Calculated properties

Crystal  Space group  Case  Method  Refractive index n at 589 nm with electron-hole interaction  measured
tetragonal Zn₂SiO₄ (zinc silicate)  I4̄2m  -  HSE06+BSE  1.810  Zn2SiO4 (willemite): refractive index 1.691 (natural mineral)
β-silicon nitride  P6₃/m  ε_[112̄0] = -2.25%, uniaxial  HSE06+BSE  2.142  unstrained Si3N4 (β, P63/m): refractive index 2.05 (at 589 nm, least principal value)
trigonal ordered Ga₀.₂₅Al₀.₇₅N  P3m1  P = 10 GPa  HSE06+BSE  2.223  -
orthorhombic SrSnO₃ (strontium stannate)  Cmcm  ε_[100] = +1.6%, uniaxial  HSE06+BSE  2.071  -
orthorhombic ordered Mg₀.₅Zn₀.₅O  Pmc2₁  -  G0W0+BSE  1.839  -
rhombohedral lanthanum aluminate  R3̄c  -  HSE06+BSE  2.153  refractive index 2 (single crystal, at 611 nm)
tetragonal ordered Sn₀.₅Ge₀.₅O₂  I4̄m2  (001) biaxial strain, ε = -0.8%  G0W0+BSE  1.930  -
beta-germanium nitride  -  -  HSE06+BSE  2.214  Ge3N4 (Fd-3m): refractive index 2.4 (Brillouin scattering combined with laser ultrasonics)
monoclinic FO₃SSb  P2₁/m  -  G0W0+BSE  1.884  -
rhombohedral AlBN₂  R3m  ε_[0001] = +1.6%, uniaxial  HSE06+BSE  2.281  -
zinc metasilicate ilmenite  -  -  G0W0+BSE  1.860  ZnSiO3 (amorphous): refractive index 1.65 (at 589 nm)
BaSrCa2O2S2  P3m1  -  HSE06+BSE  2.145  -
tetragonal ordered BeS₀.₅Se₀.₅  P4̄m2  ε = +1.6% along [110], all other strain components zero  HSE06+BSE  2.554  -
AlN (aluminum nitride)  -  ε_[0001] = +1%, uniaxial  HSE06+BSE  2.231  unstrained AlN (P63mc): refractive index 2.15 (infrared)
θ-Al2O3  C2/m  +0.8% uniaxial strain along [100]  HSE06+BSE  1.792  unstrained Al2O3 (sapphire, R-3c): refractive index 1.755 (single crystal, at 1010 nm, slightly birefringent)
ilmenite magnesium metastannate  -  -  HSE06+BSE  1.992  -
CdBeSSe  Pmn21  -  HSE06+BSE  2.675  -
rock-salt magnesium selenide  -  ε = +3.6% along [001], all other strain components zero  HSE06+BSE  2.820  unstrained MgSe (rock salt, Fm-3m): refractive index 2.44 (at 589 nm)
LiMg2AlTe4  I-42m  at 1.5 GPa  HSE06+BSE  2.683  -
tetragonal BrCd₂ClF₄Rb₂  I4mm  P = 0.5 GPa  HSE06+BSE  1.730  -
trigonal O₆P₂Ra  P3̄1m  -  HSE06+BSE  1.859  -
cubic ordered Mg₀.₇₅Cd₀.₂₅Te  P4̄3m  P = 2 GPa  HSE06+BSE  2.854  -
rhombohedral lanthanum gallate  R3̄c  (0001) biaxial strain, ε = +2.4%  HSE06+BSE  2.202  -
trigonal Ca₂CdO₃  P3̄m1  -  HSE06+BSE  2.133  -
tetragonal BaZrO₃ (barium zirconate)  I4/mcm  +4.5% [110]/[001] shear strain  HSE06+BSE  2.242  -
monoclinic ordered Sr₀.₅Ca₀.₅ZnTeO₅  C2  -  G0W0+BSE  1.828  -
cubic AlB₃N₄  P4̄3m  ε_[111] = -3%, uniaxial  HSE06+BSE  2.142  -
Mg2GeO4  Fd-3m  -  HSE06+BSE  1.844  refractive index 1.768 (spinel, at 589 nm)
RaSrBiAsO6  R3  -  HSE06+BSE  2.443  -
rhombohedral LaLuO₆SiZn  R3  -  HSE06+BSE  2.112  -
tetragonal ordered Mg₀.₅Zn₀.₅S₀.₅Se₀.₅  P4̄m2  +3% biaxial strain in (001), no Poisson relaxation  HSE06+BSE  2.548  -
4H-silicon carbide  -  (101̄0) biaxial strain, ε = +1.5%  HSE06+BSE  2.714  unstrained SiC (4H, P63mc): refractive index 2.7 (298 K)